Calculations on ordered Mg0.5Zn0.5Ga (space group Pnma, orthorhombic) with phonons alone in r²SCAN, at 300 K yield a r2SCAN electron mean free path at 300 K of 8.8 nm.

Calculations on Cs2NiCl5 (space group P4/mmm) with r²SCANh yield a mean atomic volume of 32.5 Å³ per atom.

With DFT-r2SCAN, we obtain for Sc3SbTe2 (space group C2/c) a K0 of 67 GPa.

With r²SCAN+rVV10, we obtain for ordered CuTe0.5S0.5 (space group P-4m2, tetragonal) a MFP below which phonons contribute 50% of κ_lat at 300 K (r²SCAN, BTE) of 50.6 nm and a four-phonon scattering rate of heat-carrying phonons normalized to their total rate at 300 K (Boltzmann equation, r2SCAN functional) of 20.7 %.

With DFT-r2SCAN, we obtain for Mn3P (space group I-4, tetragonal) a formation enthalpy of -0.39 eV/atom.

Calculations on Ba3W2O9 (space group R-3c, rhombohedral) with r²SCANh, of the electrons alone, at long wavelengths yield a birefringence Δn of 0.031 and a refractive index of 1.943.

With DFT-r2SCAN, we obtain for La4Cu5Sb8 (space group P4mm, tetragonal) a formation enthalpy of -0.76 eV/atom.

With DFT-r2SCAN, we obtain for NbGeSb (space group P4/nmm) an intrinsic resistivity at 300 K of 37.6 micro-ohm cm.

Calculations on NaMnCl3 (space group R-3) with r²SCAN+U+rVV10 yield a theoretical density of 2.67 g cm⁻³ and an E_hull (compound itself excluded from the hull) of 4 meV/atom. Measurements on it find a density of 2.62 g/cm³ (ilmenite type, 293 K, immersion in toluene).

With DFT-HSE06, we obtain for AgZnInSe3 (space group I-42d, tetragonal) a calculated E_gap of 1.27 eV.

With r²SCAN+rVV10, we obtain for Y2Ti3O9 (space group Pnma) a net magnetic moment μ of 0.00 μB per atom.

With r²SCAN+U, we obtain for Hg2NiTeO6 (space group R-3, rhombohedral) a maximum on-site magnetic moment of 1.73 μ_B, a saturation magnetic polarisation Js of 0.00 T and a magnetic energy difference ΔE = E_other − EFM (lowest-energy other order) of -7 meV per magnetic atom.

Calculations on CaIr4Si3 (space group P4/mmm, tetragonal) with phonons alone in r²SCAN, at 300 K yield a r2SCAN electron mean free path at 300 K of 12.4 nm.

Calculations on Fe7Co2 (space group P-3m1, trigonal) with DFT-r2SCAN yield a maximum on-site magnetic moment of 2.88 μ_B, a saturation magnetic polarisation Js of 2.50 T, an absolute spin polarisation at the Fermi level of 22 % and a magnetic energy difference ΔE = E_other − EFM (lowest-energy other order) of 149 meV per magnetic atom.

Calculations on ordered chalcopyrite zinc tin phosphide with DFT-HSE06 yield a κph(300 K) along a from HSE06 Boltzmann transport calculations of 37.13 W/(m K), a BTE-calculated LTC along the b axis at 300 K using HSE06 of 37.13 W/(m K), a HSE06 κph(300 K) along the crystallographic c axis from the Peierls–Boltzmann equation of 39.16 W/(m K), a Λ at κ_cum/κL = 0.5 (HSE06 phonon BTE, 300 K) of 435.3 nm, an isotopically pure mean κL at 300 K (HSE06, BTE) of 42.61 W/(m K) and a four-phonon scattering rate normalized to the total rate for heat-carrying phonons at 300 K (BTE at the HSE06 level) of 13.0 %. Experimentally, it has a thermal conductivity of 4.2 W/(m K) (polycrystal, 300 K, flash thermal diffusivity).

Calculations on Tl3AsSe4 (space group Pnma, orthorhombic) with HSEsol yield a net magnetic moment μ of 0.00 μB per atom.